DFT results

Q: What does HSE give for CuAlCl2Br2 [Cm] (+2% uniaxial strain along [010])?
A: The computed Eg (direct) is 3.134 eV.
Experimentally, unstrained CuAlCl2Br2 (alloy, P-42c) has an optical gap of 4.39 eV (diffuse reflectance onset).

Q: What does SevenNet-l3i5 (machine-learned potential) give for zirconium platinum silicide (ZrPt₃Si₄) [Pm, No. 6] (biaxially strained by +3% in the (001) plane, cell otherwise fixed)?
A: The strain energy per atom is 24.12 meV per atom and the mean biaxial stress (tension positive) is 7.309 GPa.

Q: What does r²SCAN+D3(BJ)-ATM+SOC give for InGaAl2N4 [P-6m2] (at 6 GPa)?
A: The computed Eg (direct) is 2.390 eV.

Task: estimate the rVV10 result for ordered CdS₀.₅Te₀.₂₅Se₀.₂₅ [P4mm, No. 99] (remark: doubtful: the result may have an error that comes from the set-up or the analysis).
Answer: Cd-site bond distance averaged over the first neighbor shell 2.806 Å

Task: estimate the r²SCAN result for pyrite-type PdSb₂.
Answer: density of electronic states g(E) within roughly 0.4 eV on either side of the Fermi level 0.310 states/eV per atom

Task: estimate the RPBE result for Ge2SiC [Pmm2] (+2% uniaxial strain along [010]).
Answer: density of electronic states g(E) within roughly 0.2 eV on either side of the Fermi level 0.218 states/eV per atom and average band velocity magnitude at EF 8.978 10⁵ m/s

Task: estimate the PET-MAD-S 1.6 (machine-learned potential) result for intermetallic Mg₃Al₄ [C2/m, No. 12].
Answer: Hill shear modulus 26.94 GPa and Young's modulus (Voigt–Reuss–Hill average) 69.57 GPa

Q: What does GGA-PBEsol give for ilmenite NaBiO3 [R-3] (+1.8% shear strain between [11-20] and [1-100])?
A: The computed Eg (direct) is 1.306 eV.

Task: estimate the LDA result for potassium tin arsenide (KSnAs) [P6₃/mmc, No. 194].
Answer: ΔEf -0.22 eV per atom

Q: What does HSE06@PBE give for GaNO4 [P3121]?
A: The computed band-gap energy is 6.20 eV.

Task: estimate the HSE06@PBE result for yttrium magnesium zirconium oxide (Y₂MgZrO₆) [P2₁/c, No. 14] (using the Y₂CdZrO₆ cell parameters).
Answer: computed band-gap energy 5.40 eV

Q: What does GFN1-xTB (tight binding) give for ordered Sn₀.₁Si₀.₄Ge₀.₅ [R3m, No. 160] (-1.6% uniaxial deformation along [0001])?
A: The strain energy per atom is 2.165 meV per atom and the axial stress under uniaxial loading (tensile positive) is -1.812 GPa.

Task: estimate the HSE06@PBE result for GeSi₂O₆ [C2, No. 5] (biaxially strained by -2.4% in the (001) plane, cell otherwise fixed).
Answer: computed band-gap energy 6.79 eV

Q: What does SevenNet-0 (machine-learned potential) give for intermetallic Ti₂Ru₄IrAl₃ [P4mm, No. 99] ((001) biaxial strain, ε = -1.6%)?
A: The strain energy per atom is 5.615 meV per atom and the mean biaxial stress (tension positive) is -4.215 GPa.

Q: What does LDA give for indium gallium nitride (InGa₂N₃) [P3m1, No. 156]?
A: The computed Eg (direct) is 0.323 eV.

Q: What does GGA-PBEsol give for ruthenium cobalt iridium silicide (Ru₂CoIrSi₈) [R3m, No. 160] (external pressure of 6 GPa)?
A: The cell volume per atom is 13.9 A^3/atom.

Q: What does MACE-MPA-0 (machine-learned potential) give for intermetallic CoPtCu₂ [Cmmm, No. 65]?
A: The bulk modulus B is 167 GPa.

Task: estimate the LDA result for LiPt7 [Fm-3m].
Answer: bulk modulus B 272 GPa

Q: What does LDA give for ordered Cd₀.₅Zn₀.₅S₀.₅Se₀.₅ [P3m1, No. 156] ((0001) biaxial strain, ε = -0.5%)?
A: The computed Eg (direct) is 1.100 eV.
Experimentally, Cd0.5Zn0.5S0.5Se0.5 (wurtzite, P63mc) has a band gap of 2.43 eV (film, 300 K, optical transmission).

Q: What does GW (G₀W₀@PBE) give for ordered W₀.₅Mo₀.₅Se₀.₅Te₁.₅ [P3m1, No. 156] (external pressure of 3 GPa) (remark: doubtful)?
A: The computed Eg (direct) is 1.129 eV.

Task: estimate the r²SCAN result for strontium titanium nitride (SrTiN₂) [P4/nmm, No. 129] (external pressure of 15 GPa) (remark: doubtful).
Answer: electron effective mass m* 0.25 mₑ

Task: estimate the GGA-PBEsol result for PdPt₃GeSi₃ [Pm, No. 6].
Answer: density of electronic states g(E) within roughly 0.2 eV on either side of the Fermi level 0.244 states/eV per atom

Task: estimate the PET-OMAD-S (machine-learned potential) result for zirconium tantalum germanide (ZrTaGe₂) [Pmm2, No. 25].
Answer: cell volume per atom 17.6 A^3/atom

Q: What does LDA (VWN) give for InVTe4 [P21/m] (no spin) (remark: doubtful: it includes the strain energy of another functional's geometry)?
A: The energy relative to the solution obtained from ferromagnetic initial spins is 8.63 meV per V atom.

Q: What does PET-OMAD-S (machine-learned potential) give for ordered In₀.₅Ga₀.₅As₀.₇₅Sb₀.₂₅ [Cm, No. 8] (biaxially strained by -4.5% in the (001) plane, cell otherwise fixed)?
A: The strain energy per atom is 45.55 meV per atom and the mean biaxial stress (tension positive) is -6.686 GPa.

Task: estimate the PET-OMAD-S (machine-learned potential) result for ZrSiC₂ [R3m, No. 160] (remark: doubtful: the cell is unstable against strain in DFT).
Answer: second-order elastic constant C44 23.76 GPa, ν (Hill average) 0.347, longitudinal sound velocity vl (polycrystalline) 7.191 km/s, speed of sound (shear waves, polycrystal) 3.482 km/s and θD^el 492.8 K

Task: estimate the HSE result for sodium bismuth oxide (NaBiO₂) [R3̄m, No. 166].
Answer: computed band-gap energy 1.88 eV

Q: What does MACE-MPA-0 (machine-learned potential) give for CoAg3 [P-6m2] (+2% biaxial strain in the (0001) plane, other dimensions held)?
A: The strain energy per atom is 9.427 meV per atom and the mean biaxial stress (tension positive) is 4.299 GPa.

Q: What does PBEsol+SOC give for tantalum silicide (TaSi) [Fm3̄m, No. 225]?
A: The density of electronic states g(E) within roughly 0.2 eV on either side of the Fermi level is 0.619 states/eV per atom and the average band velocity magnitude at EF is 6.197 10⁵ m/s.

Task: estimate the GGA-PBEsol result for InGa2P3 [R3] (on the lattice of InGa2As3).
Answer: hole conductivity effective mass (directional harmonic mean) 0.096 mₑ

Task: estimate the HSE result for gallium sulfide (Ga₂S₃) [R3̄c, No. 167].
Answer: computed band-gap energy 1.25 eV
As measured, Ga2S3 (monoclinic, Cc) has a band gap of 3.05 eV (single crystal, 300 K, thermoreflectance).

Task: estimate the PBE0@PBE result for ordered Ge₁.₅Si₁.₅N₄ [Imm2, No. 44].
Answer: computed band-gap energy 4.07 eV